First-principles data

- InB3N4 [Amm2]: DFT-r2SCAN atomic volume 9.8 Å^3/atom
- NaH2I [P21/m]: SCAN+rVV10 atomic volume 23.2 Å^3/atom
- Cr3Fe2Ni2 [Imm2], at 15 GPa: PET-OMat-S (machine-learned potential) atomic volume 10.4 Å^3/atom
- Cr3RuAl4 [P4/mmm]: DFT-r2SCAN atomic volume 14.0 Å^3/atom
- Hf2PtSe3Te3 [Cm]: r2SCAN+D3(BJ) atomic volume 26.7 Å^3/atom
- PdNi3Sn3 [Cm]: DFT-r2SCAN atomic volume 16.8 Å^3/atom
- NiAl3 [Pmmm], -1.6% biaxial strain in the (001) plane: SCAN (remark: doubtful: it relaxed to a cell whose proportions differ from the given one's by over 8%) atomic volume 13.9 Å^3/atom
- silver aluminum sulfide (AgAlS2) [P3m1], [11-20] axis strained uniaxially by +0.5%: DFT-r2SCAN atomic volume 18.3 Å^3/atom [experiment: unstrained AgAlS2 (P3m1): volume = 18.14 Å³/atom (diffraction)]
- SrNiCuZn [R3m]: DFT-PBEsol atomic volume 19.4 Å^3/atom
- rutile TaO2 [P42/mnm], -2.4% biaxial strain in the (110) plane: DFT-r2SCAN atomic volume 11.3 Å^3/atom [experiment: unstrained TaO2 (I41/a): volume = 11.31 Å³/atom (diffraction)]
- NaLaNi6O8 [R-3]: PBE+U atomic volume 11.7 Å^3/atom
- Re2MoTe6 [C2/m], at 8 GPa: r2SCAN+rVV10 atomic volume 22.0 Å^3/atom
- PbBi2Te2Se2 [P2/m], [100] axis strained uniaxially by +1.5%: r2SCAN+rVV10 atomic volume 32.3 Å^3/atom
- ordered ZnS0.75Te0.25 [Pm]: DFT-r2SCAN atomic volume 21.7 Å^3/atom
- Hf2ZrW3N6 [P-62m]: DFT (LDA) atomic volume 10.7 Å^3/atom
- ordered Sn2.5Si0.5Pb2 [Cm]: SevenNet-0 (machine-learned potential) atomic volume 37.7 Å^3/atom
- RuIr [P-3m1], -2% biaxial strain in the (0001) plane: MACE-MPA-0 (machine-learned potential) atomic volume 13.8 Å^3/atom
- ZrTa3C4 [Pm-3m]: PET-MAD-S 1.6 (machine-learned potential) atomic volume 11.6 Å^3/atom
- CrSiO3 [Pmma], spins parallel: rev-vdW-DF2 atomic volume 12.3 Å^3/atom
- silver (Ag) [Fm-3m], (111) plane strained biaxially by +1.5%: SCC-DFTB (tight binding) atomic volume 19.5 Å^3/atom [experiment: unstrained Ag (Fm-3m): volume = 17.06 Å³/atom (diffraction)]
- MoInO4 [Cmmm]: BEEF-vdW atomic volume 12.5 Å^3/atom
- K2AlH5 [P4/mmm]: DFT (LDA) atomic volume 14.2 Å^3/atom
- W2Ru5Ni [Amm2]: r2SCAN+rVV10 atomic volume 13.6 Å^3/atom
- CH5NO2 [Pc], pressurized to 2 GPa: r2SCAN+D3(BJ) atomic volume 7.7 Å^3/atom
- Cs4Ag2PAs [Amm2], -0.8% biaxial strain in the (100) plane: DFT-HSE06 atomic volume 36.5 Å^3/atom
- La2Ir5PtCd [Cm], pressurized to 10 GPa: BEEF-vdW atomic volume 18.8 Å^3/atom
- Hf5In2N3 [R-3m]: PET-OMat-S (machine-learned potential) atomic volume 15.9 Å^3/atom
- MgScIr4 [F-43m]: DFT-PBEsol atomic volume 16.3 Å^3/atom
- C4HN5 [P21/c], +1.6% biaxial strain in the (010) plane: r2SCAN+rVV10 atomic volume 12.2 Å^3/atom [experiment: unstrained C4HN5 (P21/c): volume = 12.72 Å³/atom (200 K, diffraction)]
- antipolar orthorhombic hafnium oxide, [100] axis strained uniaxially by -1%: DFT-r2SCAN atomic volume 10.8 Å^3/atom [experiment: unstrained HfO2 (Pbca): volume = 11.04 Å³/atom (diffraction)]
- 15R-ZnS [R3m], +3% biaxial strain in the (0001) plane: DFT-PBEsol atomic volume 20.0 Å^3/atom [experiment: unstrained ZnS (15-layer polytype, R3m): volume = 19.85 Å³/atom (diffraction)]
- Cd2SiGeO6 [R-3], R-3 ordering, 0% unlike pairs: DFT-PBEsol atomic volume 10.9 Å^3/atom